DFT results

crystal & space group & system & functional & remark & result & experiment \\
\hline
hexagonal strontium monotelluride (SrTe) & P6$_{3}$/mmc & (10$\bar{1}$0) face, 4.0 Å thick & GW (G0W0@r²SCAN) & - & calculated smallest valence-to-conduction band gap at the same k-point 4.014 eV & bulk SrTe (Fm-3m): smallest direct gap 3.6 eV (optical spectroscopy) \\
chalcopyrite CuGaTe2 & I-42d & - & r²SCAN+rVV10 & - & calculated largest gap near E$_{F}$ 0.785 eV; calculated energy gap between occupied and unoccupied states 0.785 eV & band gap 1.23 eV (chalcopyrite) \\
trigonal Zr$_{3}$Sc$_{2}$N$_{4}$ & P$\bar{3}$m1 & (10$\bar{1}$0) face, 8.3 Å thick & HSE06 hybrid DFT & - & calculated band gap 0.00 eV & - \\
tetragonal IrRuLaP$_{2}$ & P4/nmm & (100) face, 6.3 Å thick & r2SCAN meta-GGA & - & average nearest-neighbor distance 2.468 angstrom; film thickness measured between the outermost atomic centers 4.502 angstrom; smallest interatomic separation 2.269 angstrom & - \\
PbCN2 & Pnma & sheet, 2 layers & HSE06 hybrid DFT & - & calculated smallest valence-to-conduction band gap at the same k-point 2.990 eV & - \\
monoclinic silicon(IV) oxide (SiO$_{2}$) & C2/c & $\mathrm{Te_{Si}}$ defect (site 1 of 2), substitution level 1/12 & r²SCANh & - & calculated largest gap near E$_{F}$ 5.109 eV; calculated energy gap between occupied and unoccupied states 5.109 eV & undoped SiO2 (phase not stated): band gap 9.0 eV (indirect) \\
AgAlO2 & Pna21 & Pb substituting for Ag, 1 in 8 & optB86b-vdW & - & calculated largest gap near E$_{F}$ 1.416 eV; calculated energy gap between occupied and unoccupied states 0.000 eV & undoped AgAlO2 (Pna21): band gap 2.95 eV (powder) \\
Ni5Ge3 & P63/mcm & neutral Ni vacancy (5-fold site), 32-atom cell, Ni-rich & AM05 & doubtful: it includes the strain energy of another functional's geometry & E$_{form}$ 0.54 eV & - \\
monoclinic VTa$_{2}$O$_{6}$ & C2/m & neutral $\mathrm{Va_{Ta}}$ defect, supercell size: 36 atoms & vdW-DF-C09 & - & total spin magnetic moment of the cell 7 μ_B; largest on-site spin moment 1.919 μ_B & - \\
hexagonal BiTiSe$_{2}$ & P$\bar{6}$m2 & neutral $\mathrm{Vac_{Bi}}$ defect, 36-atom supercell, referenced to the pure elements & GAM & doubtful: it includes the strain energy of another functional's geometry & E$_{form}$ -0.06 eV & - \\
rhombohedral VZnLa$_{2}$O$_{6}$ & R$\bar{3}$ & $\mathrm{Cu_{Zn}}$ defect, substitution level 1/4 & HSE06 hybrid DFT & doubtful & calculated largest gap near E$_{F}$ 1.101 eV; calculated energy gap between occupied and unoccupied states 1.101 eV; total spin magnetic moment of the cell 3 μ_B; largest on-site spin moment 0.940 μ_B & - \\
orthorhombic W$_{2}$TaTi & Imm2 & (010) face, 9.0 Å thick & HSE06 hybrid DFT & - & calculated band gap 0.00 eV & - \\